First-principles data

As measured, unstrained Bi4Te3 (R-3m) has a volume of 34.22 Å³/atom (diffraction). Within PBE, pilsenite (Bi4Te3) (+1.5% biaxial strain in the (0001) plane) is found to have a cell volume per atom of 36.4 Å³/atom.